DFT results

## wittichenite (BiCu3S3)
revPBE results
remark: without LO-TO splitting
highest zone-center phonon: 314 cm-1
experiment: BiCu3S3 (P212121): highest zone-centre phonon = 331 cm⁻¹ (film, Raman)

## kesterite Cu2ZnGeS4 (space group #82)
DFT-PBE results
formation energy: -0.46 eV/atom